Simulation summary

formula & space group & case & functional & remark & calculated bandgap energy [eV] & experiment \\
\hline
CaMnF6 & C2/m & - & HSE & - & 5.5 & - \\
PuNTe & P4/nmm & +3% biaxial strain in the (001) plane, other dimensions held & PBEsol+SOC & - & 0.0 & - \\
TaPd3Si5 & Imm2 & - & DFT-LDA & - & 0.0 & - \\
C8H2Cl4O4 & C2/m & - & HSE06+D3(BJ) & - & 4.5 & - \\
D024 HfPd3 & - & - & HSE & - & 0.0 & - \\
GaSCl & R3m & - & TASK & - & 4.1 & - \\
UAu4Al & F-43m & - & rVV10 & - & 0.0 & - \\
MoReS3Se & P3m1 & - & r²SCAN & - & 0.0 & - \\
Ag3P11 & Cm & +2% biaxial strain in the (100) plane, other dimensions held & r²SCAN & - & 1.1 & - \\
TiAuIn2 & P4/mmm & - & r²SCAN & - & 0.0 & - \\
YScZnIn & F-43m & - & HSE & - & 0.0 & - \\
NiAs-type beryllium telluride & - & at 5 GPa & HSE03 & - & 0.0 & BeTe (zinc blende, F-43m) at ambient pressure: band gap 2.8 eV (300 K, indirect, optical reflection) \\
BaGe2Te3 & P-3m1 & - & B1WC & - & 1.5 & - \\
CaPb3Ge2O8 & C2 & -1% uniaxial strain along [010] & HSE & - & 4.0 & - \\
SnGeS3 & - & sheet, +2% biaxial strain in its plane & HSE06@PBE & - & 2.8 & - \\
C18H10Cl2O2S2 & P-1 & at 3 GPa & DD-r2SCANH & - & 2.5 & C18H10Cl2O2S2 (P-1) at ambient pressure: optical gap 2.08 eV (295 K, optical spectroscopy) \\
Zn3S2Se & P-4m2 & - & TASK & - & 3.3 & - \\
MnTe & F-43m & -0.75% biaxial strain in the (111) plane & GGA-PBEsol & - & 0.0 & MnTe (zincblende, F-43m): band gap 3.18 eV (film, 10 K) \\
OsFeNi4 & Pmmm & - & GGA-PBEsol & - & 0.0 & - \\
C12Cl8N4O2 & C2/m & - & DFT-LDA & - & 0.9 & - \\
VCo3B2 & P6/mmm & - & HSE12s & doubtful: it relaxed to a cell whose proportions differ from the given one's by over 8% & 0.0 & - \\
PtS & P42/mmc & +1.5% biaxial strain in the (001) plane & WC & - & 0.4 & PtS (tetragonal, B17, P42/mmc): band gap 0.64 eV (polycrystal, thermal gap, p-type) \\
MgCdZn2Te4 & P3m1 & - & HSE & - & 2.0 & - \\
BiVAs2 & R3m & - & HSE & - & 0.0 & - \\